First-principles data

## rhombohedral Ca4Pt4Si3Ge (space group R3, no. 146)
HSE12s results
density of states within about 0.4 eV of the Fermi level: 0.211 states/eV per atom

## monoclinic Co2SiGe (space group Cm, no. 8), under uniaxial strain of +0.8% in the [001] direction
PBEsol results
density of states within about 0.2 eV of the Fermi level: 0.537 states/eV per atom
energy relative to the unstrained cell: 0.677 meV/atom
uniaxial stress, positive in tension: 2.354 GPa

## rhombohedral SnGe11Si2 (space group R3m, no. 160)
r²SCAN+rVV10 results
remark: doubtful: it includes the strain energy of another functional's geometry
formation energy: 0.04 eV/atom

## cubic Zr3Ir (space group Pm-3n, no. 223)
SOGGA results
lowest optical phonon at the zone centre (negative if imaginary): 97.00 cm⁻¹

## tetragonal Mn2NiIn3 (space group P4/mmm, no. 123)
PBEsol results
density of states within about 0.2 eV of the Fermi level: 0.652 states/eV per atom
spin polarisation near the Fermi level: -15.13 %
largest spin moment on one atom: 3.037 μB
magnetocrystalline anisotropy (positive for an easy axis): 0.130 meV/atom
magnetocrystalline anisotropy per volume (positive for an easy axis): 1.296 MJ/m³
orbital moment of the most magnetic element: 0.020 μB

## cubic HfFe2Al (space group Fm-3m, no. 225), under uniaxial strain of +2% in the [110] direction
HSE06 results
density of states within about 0.2 eV of the Fermi level: 0.097 states/eV per atom
spin polarisation near the Fermi level: -97.66 %
largest spin moment on one atom: 0.732 μB

## tetragonal VMn2Si (space group P4/mmm, no. 123), +1.5% equibiaxial strain in (001)
WC results
volume: 11.3 Å³/atom

## PtCoO2 (space group R-3m)
PBEsol results
density of states within about 0.2 eV of the Fermi level: 0.199 states/eV per atom

## monoclinic Au2Al2SeS3 (space group C2, no. 5), cell parameters taken from Ag2Al2SeS3
HSE06 results
theoretical band gap: 2.71 eV

## Zn7MgSe7Te (space group P3m1)
HSE06 results
theoretical band gap: 1.46 eV

## hexagonal MoMnNi6 (space group P-6m2, no. 187)
MACE-MPA-0 (machine-learned potential) results
lowest optical phonon at the zone centre (negative if imaginary): 119.5 cm⁻¹

## orthorhombic Pb3ZnSSe3 (space group Amm2, no. 38)
PBEsol results
theoretical smallest direct gap: 0.233 eV

## cubic Mn4C (space group Pm-3m, no. 221)
r2SCAN results
density: 6.306 g/cm³
mean distance to the nearest neighbour: 2.132 Å
lattice constant a: 3.937 Å
mean distance from the C site to its 6 nearest neighbours: 1.969 Å
lab value: a = 3.873 Å (X-ray powder diffraction)

## monoclinic AuCl3 (space group P21/c, no. 14), under uniaxial strain of -0.5% in the [100] direction
r²SCAN+D3(BJ) results
energy relative to the unstrained cell: 0.050 meV/atom
uniaxial stress, positive in tension: -0.031 GPa

## monoclinic Ga4Se3S (space group Pm, no. 6)
PET-OMat-S+D3(BJ) (machine-learned potential) results
energy relative to the Cm order with 39% unlike pairs: 0.320 meV/atom

## Zn2SnHfO6 (space group R3)
vdW-DF results
volume: 12.3 Å³/atom

## InBi (space group P-6m2), +1% uniaxial strain along [0001]
HSE06 results
remark: doubtful: it relaxed to a cell whose proportions differ from the given one's by over 8%
volume: 29.4 Å³/atom
lab value: unstrained InBi (P4/nmm): volume 29.88 Å³/atom (diffraction)

## TaAgGa2 (space group P4/mmm)
PBEsol results
elastic constant C13: 116.6 GPa
elastic constant C33: 215.3 GPa
elastic constant C44: 61.19 GPa
Poisson's ratio (Hill average): 0.330
longitudinal speed of sound in a polycrystal: 4.513 km/s
transverse speed of sound in a polycrystal: 2.276 km/s

## monoclinic C8H4N2 (space group P21/c, no. 14), pressurized to 2 GPa
rVV10 results
volume: 9.8 Å³/atom
lab value: C8H4N2 (P21/c) at ambient pressure: volume 11.77 Å³/atom (293 K, diffraction)

## trigonal Sr2CdZnO2Se2 (space group P3m1, no. 156)
r2SCAN results
elastic Debye temperature: 275.1 K

## Li3InSc8Ni4 (space group I4/mmm)
PET-OMat-S (machine-learned potential) results
elastic constant C44: 36.83 GPa
Poisson's ratio (Hill average): 0.284
longitudinal speed of sound in a polycrystal: 3.963 km/s
transverse speed of sound in a polycrystal: 2.177 km/s
elastic Debye temperature: 270.9 K

## tetragonal Nb4Ga4BiSb3 (space group I4mm, no. 107), cell parameters taken from Nb4Si4BiSb3
PBEsol results
theoretical band gap: 0.00 eV

## trigonal LaLiCdAs2 (space group P3m1, no. 156)
r2SCAN results
density: 5.636 g/cm³
mean distance to the nearest neighbour: 2.763 Å
lattice constant a: 4.410 Å
lattice constant c: 7.139 Å
mean distance from the Li site to its 3 nearest neighbours: 2.700 Å

## tetragonal Cs2FeBrF6 (space group I4/mmm, no. 139), under uniaxial strain of +2.4% in the [110] direction
HSE06 results
net magnetic moment: 0.50 μB/atom